Calculated properties

Compound  Symmetry  System  measured  Theory  Calculated band gap [eV]
monoclinic ordered BiSbS1.5Te1.5  Cm  -  -  DFT (LDA)  0.25
monoclinic ordered In0.5Ga0.5N  Cm  -  In0.5Ga0.5N (alloy, wurtzite, P63mc): band gap 1.75 eV (film, 295 K, optical absorption)  DFT-PBE  0.35
wurtzite GaN  P63mc  -  band gap 3.34 eV  LAK  2.49
trigonal ordered In0.25Al0.75N  P3m1  on the lattice of GaAl3N4  -  DFT-PBE  1.58
MoSeTe  -  2D sheet  -  DFT-HSE06  1.77
AuCuSn2  P-3m1  -3.6% uniaxial strain along [0001]  -  TPSS  0.00
hexagonal SiC  P-6m2  -  SiC (phase not stated): band gap 2.86 eV (298 K, one of two polymorphs)  revPBE+D3(BJ)  0.00
cubic RbAlO2  Fd-3m  -  -  GW (G0W0@PBEsol)  5.80
monoclinic CdZn5S3Se3  Cm  -1.5% biaxial strain in the (001) plane  -  DFT-PBEsol  1.36
rhombohedral ordered In0.6Al0.4As  R3m  -  -  DFT-HSE06  1.02
SrPbTi2O6  I-42m  -  Pb0.5Sr0.5TiO3 (alloy): optical gap 3.55 eV (film)  r2SCAN+rVV10  2.23
trigonal ordered Sc0.5Al0.5N  P3m1  -  -  PBE0  5.09